Computed values

Within r2SCANh, Cu16TaP15N32 (I-4) is found to have a theoretical Eg^SOC of 2.72 eV, a density of 5.63 g/cm^3 and a decomposition energy ΔEd (compound minus competing phases) of 22 meV/atom.
Within r2SCAN, calcium titanium oxide (R-3) is found to have a net magnetization of 0.0 μB per atom.
Within r2SCAN, Ti2C (I41/amd) is found to have a volume of 13 Å^3/atom.
A neutral Ni vacancy in NiFe2O4 (P4122) (Ni-rich) was studied in r2SCAN+U, where its E_f equals 4.4 eV.
Within r2SCAN+rVV10, ferrous thiocyanate (C2/m) is found to have a volume of 16 Å^3/atom. In the lab, it shows a volume of 16.92 Å³/atom (10 K, diffraction).
Within r2SCAN, PrBi7Ti6O24 (P1) is found to have a volume of 13 Å^3/atom.
Within r2SCAN, nitratine (NaNO3) (R-3c) is found to have an E_f of -1.0 eV atom⁻¹. As measured, it has a formation enthalpy of -468 kJ/mol (298 K).
CaMn4O8 (P21/c) was studied in r2SCAN, where its net magnetization equals 0.0 μB per atom.